{"formula": "Sn2NF4I", "sg": "No. 47", "xc": "PET-MAD-S 1.6 (machine-learned potential)", "Voigt–Reuss–Hill shear modulus [GPa]": 24.96, "polycrystalline Young's modulus (Hill) [GPa]": 66.11}
{"formula": "SnSi4C5", "sg": "P3m1", "xc": "GFN1-xTB (tight binding)", "hole effective mass (harmonic mean over directions) [mₑ]": 1.133, "Voigt–Reuss–Hill shear modulus [GPa]": 121.8, "polycrystalline Young's modulus (Hill) [GPa]": 303.6, "C11 [GPa]": 399.1, "C12 [GPa]": 123.8}
{"formula": "Li6O2ClI", "sg": "No. 123", "xc": "WC", "remark": "doubtful: it includes the strain energy of another functional's geometry", "heat of formation [eV per atom]": -1.72}
{"formula": "ScGaAl2N4", "sg": "No. 111", "case": "-0.8% biaxial strain in the (001) plane", "xc": "DFT (PBEsol)", "E(ε) − E(0) [meV per atom]": 0.993, "average in-plane stress (tensile positive) [GPa]": -1.655}
{"formula": "Co2GeSi", "sg": "P4/mmm", "case": "at 8 GPa", "xc": "DFT (PBE)", "magnetization M [Bohr magnetons per atom]": 0.21}
{"formula": "LiH", "sg": "Fm-3m", "case": "+0.8% uniaxial strain along [111]", "xc": "PBEsol+D3(BJ)", "cell volume per atom [Å³/atom]": 7.3, "experiment": "unstrained LiH (Fm-3m): volume 8.45 Å³/atom (diffraction)"}
{"formula": "ordered Hf0.25Ti0.75O2", "sg": "No. 65", "case": "+1.5% biaxial strain in the (100) plane", "xc": "DFT (PBEsol)", "hole effective mass (harmonic mean over directions) [mₑ]": 2.410, "E(ε) − E(0) [meV per atom]": 8.080, "average in-plane stress (tensile positive) [GPa]": 8.081}
{"formula": "PtPb", "sg": "P63/mmc", "xc": "DFT (PBE)", "c-axis resistivity scaling figure of merit (ρ0λ) [10⁻¹⁶ Ω m²]": 13.73}
{"formula": "trigonal Ge2Sb2Te5", "xc": "rev-vdW-DF2", "heat of formation [eV per atom]": -0.11, "experiment": "formation enthalpy -96.16 kJ/mol, or -0.1107 eV/atom (layered tetradymite-like, 298 K, silver-saturated, extrapolated from 455-505 K, EMF of galvanic cells)"}
{"formula": "WMo3O12", "sg": "Pm", "case": "-2.4% biaxial strain in the (001) plane", "xc": "rVV10", "remark": "doubtful", "c [Å]": 14.74}
{"formula": "LiSbOSe", "sg": "No. 160", "case": "on the lattice of LiSbOS", "xc": "DFT (PBEsol)", "average electron effective mass [mₑ]": 0.38}
{"formula": "Ga5As4Sb", "sg": "R3m", "case": "-2% biaxial strain in the (10-10) plane", "xc": "DFT (PBE)", "c [Å]": 49.64, "density ρ [g/cm^3]": 5.263, "average nearest-neighbour interatomic distance [Å]": 2.473, "d_min(As–first shell) [Å]": 2.445, "d_max from As to its first coordination shell [Å]": 2.515, "strain along the (10-10) plane normal [%]": 1.266}